Computed values

r2SCAN run on type-I clathrate Na₄Si₂₃(110) surface finished: surface energy = 0.87 J/m2
r2SCAN run on ZrMoN2 in P63/mmc, temperature: 300 finished: share of the heat-carrying phonons' scattering that is by four-phonon collisions at 300 K by the Boltzmann equation in r2SCAN = 7.0 %, free path beyond which half of the heat is carried at 300 K by the Boltzmann equation in r2SCAN = 32.6 nm
HSE06 run on CFGdN₂ in #63 finished: theoretical band gap = 4.03 eV
phonons alone in PBEsol, with the spins held in order, at 300 K run on ZrMn4Ga4Al4 in I4/mmm finished: phonon-limited mean free path of electrons at 300 K = 3.3 nm, phonon-limited resistivity at 300 K = 57.44 μΩ cm
HSE06 run on BiSbSeBr in R-3m finished: theoretical least direct gap = 0.32 eV
r2SCAN run on K₄Nb₁₅O₂₄ in #12 finished: energy of formation = -2.49 eV/atom
r2SCAN run on OScY₃ in #221 finished: largest atomic moment = 0.84 μB, magnetisation = 0.00 T, size of the spin polarisation at Fermi level = 0.00 %, lead of parallel spins over the best other order = -62 meV per magnetic atom
MPB, on r2SCAN with the gap of HSE06 run on alpha-Bi₂O₃ finished: shortest wavelength at which a waveguide's dispersion is anomalous = 675 nm
r2SCANh run on O₆Sc₃Y in #206 (remark: without LO-TO splitting) finished: top optical phonon = 661 cm-1
Boltzmann equation in r2SCAN+rVV10 run on AsCuIn₂Te₂ in #9, temperature: 300 finished: mean lattice thermal conductivity in r2SCAN with dispersion forces at 300 K = 6.6 W/(m K), lattice thermal conductivity in its worst direction at 300 K by the Boltzmann equation in r2SCAN = 6.04 W/(m K), ratio of the best direction's lattice thermal conductivity to the worst's at 300 K by the Boltzmann equation in r2SCAN = 1.15, mean width of the phonons, as a share of their frequency, at 300 K by the Boltzmann equation in r2SCAN = 1.67 %, share of the lattice thermal conductivity that is tunnelling between modes at 300 K by the Boltzmann equation in r2SCAN = 1.68 %
HSE06 run on Ag₂CdSe₃SiTe in #8 finished: theoretical least direct gap = 1.25 eV, density = 5.48 g/cm³, energy above competing phases = 39 meV/atom
r2SCAN run on Au₂BaCd₃ in #191 finished: volume = 24.7 Å³/atom
G0W0 from HSE06 with spin-orbit coupling run on O₈PbSn₃ in #154, start: HSE06 finished: theoretical band gap = 3.59 eV
a learned potential, harmonic, on a structure that the potential relaxed and DFT didn't run on Mg4Nb2O9 in P-3c1 finished: lowest optical phonon at Γ (negative if imaginary) by a learned potential = 92 cm⁻¹, highest phonon at Γ without the LO shift by a learned potential = 823 cm⁻¹, lowest phonon among the waves that double the cell (negative if imaginary) by a learned potential = 49 cm⁻¹, most imaginary phonon (negative, or 0 if there is none) by a learned potential = 0 cm⁻¹, top of the phonon spectrum by a learned potential = 882 cm⁻¹, mean phonon frequency by a learned potential = 398.6 cm⁻¹
r2SCAN run on Ba₃Ge₂Si₂(001) surface in #71 finished: work function = 1.98 eV
HSE06 run on As₄CdGa₄S in #160 finished: theoretical least direct gap = 1.18 eV, density = 5.13 g/cm³, energy above competing phases = 9 meV/atom
r2SCAN run on AgDySi in #189 (remark: only rough, in a semimetal) finished: ratio of the second-greatest to the greatest of the three principal plasma energies = 0.57
HSE06 run on CsCuS₃Zr in #63 finished: theoretical band gap = 1.50 eV; vs experimental value: band gap = 1.42 eV (diffuse reflectance)
HSEsol run on Li2ThTe3 in C2/m finished: theoretical least direct gap = 1.75 eV, theoretical band gap with spin-orbit coupling = 1.56 eV, density = 6.11 g/cm³, energy above competing phases = 25 meV/atom
r2SCAN run on BaMgPb in #129 finished: theoretical band gap = 0.00 eV
rev-vdW-DF2 run on CdSbAs in R3m finished: density = 6.73 g/cm³, energy above competing phases = 143 meV/atom, states at Fermi level = 0.44 per eV per atom
HSE06 run on AlN₃Sr₃ in #176 finished: net moment = 0.00 μB/atom
r2SCAN run on Er₂GeNi in #38 (remark: 4f moments left out) finished: net moment = 0.00 μB/atom
r2SCAN run on BaO₃Si in #15 finished: shear modulus = 34 GPa, Young's modulus = 87 GPa
r2SCAN run on ErNi₆Si₄ in #187 (remark: 4f moments left out) finished: net moment = 0.00 μB/atom
HSE06 run on Nb₂O₉Sr₄ in #14 finished: energy of formation = -2.99 eV/atom
r2SCAN run on B₃Ti₂ in #63 finished: spin polarisation of the current, negative for the minority spin = 0.00 %, lowest plasma frequency of any direction = 3.57 eV, highest plasma frequency of any direction = 4.62 eV, resistivity times mean free path = 14.7 10⁻¹⁶ Ω m², resistivity times mean free path, along the best axis = 10.6 10⁻¹⁶ Ω m², resistivity times mean free path, along the worst axis = 19.3 10⁻¹⁶ Ω m²
r2SCAN+rVV10 run on gudmundite (FeSSb) finished: lattice thermal conductivity along a at 300 K by the Boltzmann equation in r2SCAN = 19.28 W/(m K), lattice thermal conductivity along b at 300 K by the Boltzmann equation in r2SCAN = 16.81 W/(m K), lattice thermal conductivity along c at 300 K by the Boltzmann equation in r2SCAN = 19.46 W/(m K), free path beyond which half of the heat is carried at 300 K by the Boltzmann equation in r2SCAN = 135.1 nm, mean lattice thermal conductivity with one isotope of each element at 300 K by the Boltzmann equation in r2SCAN = 18.37 W/(m K), share of the heat-carrying phonons' scattering that is by four-phonon collisions at 300 K by the Boltzmann equation in r2SCAN = 1.6 %
r2SCAN run on ErTl in Cmcm finished: energy of formation = -0.43 eV/atom
r2SCAN run on wurtzite-derived N₄WZn₃ finished: hole mass in the heaviest direction = 1.75 mₑ, holes' distance to the next band at their edge = 0.51 eV, holes' least distance to the next band, among the states near their edge = 0.42 eV, distance from the holes' edge to the other spin's = 0.00 eV
r2SCAN+rVV10 with independent particles and HSE06's gap, at 589 nm run on Al₃Ca₃N₅ in #2 finished: birefringence at 589 nm, if that lies below the direct gap = 0.041, refractive index at 589 nm, if that lies below the direct gap = 2.20
HSE06+D3, of the electrons alone, at long wavelengths run on gamma-GaSe in #160 finished: birefringence = 0.272, refractive index = 2.633; vs experimental value: GaSe (phase not stated): size of the birefringence = 0.373 (single crystal, negative uniaxial), refractive index = 3 (at 514 nm, coarsely rounded value)